Simulation summary

Compound & Space group & Theory & Remark & Result & expt. \\
\hline
delta-cesium tin iodide & - & DFT (PBEsol) & - & enthalpy of formation -0.94 eV per atom & - \\
Os2La & P63/mmc & PET-OMATPES (a learned potential that was trained on r²SCAN), at its own relaxed structure and not DFT's & - & volume 19.2 Å^3/atom & Os2La (Fd-3m): volume = 19.29 Å³/atom (diffraction) \\
NaB3O5 (sodium triborate) & P21/c & B3LYP & - & theoretical VBM–CBM gap 7.22 eV & - \\
demicheleite-(I) (bismuth sulfoiodide) & - & r2SCAN meta-GGA & - & cell parameter a 8.746 angstrom; c lattice constant 10.715 angstrom & a = 8.513, b = 4.176, c = 10.262 Å (powder X-ray diffraction, on the paper's own axes) \\
BiVO8Se2 & P21/c & r2SCAN meta-GGA & - & cell parameter a 6.838 angstrom; length of lattice vector b 7.132 angstrom; c lattice constant 27.318 angstrom; interaxial angle β 90.33 deg & - \\
ZrSeS & P3m1 & vdW-DF-cx & - & enthalpy of formation -1.49 eV per atom & - \\
CsTa3O6(SeO3)2 & P-3m1 & BLYP & - & enthalpy of formation -2.24 eV per atom & - \\
CdCl2-type nickel chloride & R-3m & r²SCAN+D3 & in its own antiferromagnetic order & net spin moment 0.00 Bohr magnetons per atom & - \\